PBE, for the best-conducting or the mean polarisation predicts that orthorhombic copper(II) sulphide in No. 63 (wavelength: 633, thickness: 10) has an E_pl of the lowest plasmon mode (best-conducting or average polarization) of 1.67 eV.
hybrid DFT (HSE06) predicts that Ag1 Rb1 Te1 in No. 194 has a calculated smallest direct gap of 1.39 eV.
DFT (r2SCAN) predicts that P1 Pd3 in No. 62 has a mean atomic volume of 14.7 Å³/atom. When it is measured, the volume is 14.35 Å³/atom (diffraction).
DFT (r2SCAN) predicts that MgAu2Ga in Fm-3m has an E_form of -0.36 eV atom⁻¹.
r²SCAN+rVV10 predicts that Au3 Ta1 Te4 in No. 10 has a theoretical density of 9.69 g cm⁻³, a formation energy ΔE_cp relative to the most competing phases of 280 meV/atom and an atomization energy per atom of 3.64 eV atom⁻¹.
hybrid DFT (HSE06) gives sodium tetrafluoroscandate in No. 125 a calculated band gap of 8.49 eV.
DFT (r2SCAN) predicts that S4 Sn1 Sr3 in No. 221 has an E_form of -1.95 eV atom⁻¹.
r²SCAN+rVV10 predicts that ordered Cs0.5Li0.5Br0.5Cl0.5 in No. 129 has a mean atomic volume of 30.3 Å³/atom.
r²SCAN with spin-orbit coupling predicts that K1 Li2 Sb1 in No. 59 has a signed inversion gap at the r2SCAN level (positive if normal, negative if inverted) of 1.39 eV.
DFT (r2SCAN) gives Ca1 S2 Sc1 in No. 166 a spectral width of the transparent region above the lowest plasmon frequency of 0.00 eV, a width of the spectral range with hyperbolic behavior of 0.17 eV, a metric chroma (C*) of 27, a L* colour parameter of 41, an a* value of 24 and a CIE 1976 colour parameter b* of 12.
hybrid DFT (HSE06) gives As2 Cs2 Ni1 in No. 63 a calculated smallest direct gap of 1.77 eV.
DFT (r2SCAN) gives In1 Nb1 Zr2 in No. 123 a mean atomic volume of 21.3 Å³/atom.
DFT (r2SCAN) predicts that K3Nb(O2)4 in I-42m (remark: without LO-TO splitting) has a top zone-centre optical mode of 911 cm-1. In experiments on it, the highest zone-centre phonon is 840 cm⁻¹ (powder, room-temperature Raman).
r²SCAN, of the electrons alone, at long wavelengths gives Cd1 O6 Pb2 Te1 in No. 148 a RI of 2.290 and a double refraction of 0.003.
DFT (r2SCAN) gives Sr2Au2GeSi in P-6m2 an E_form of -0.72 eV atom⁻¹.
r²SCAN+rVV10 gives potassium hexafluoroarsenate(V) in No. 148 a calculated smallest direct gap of 6.68 eV.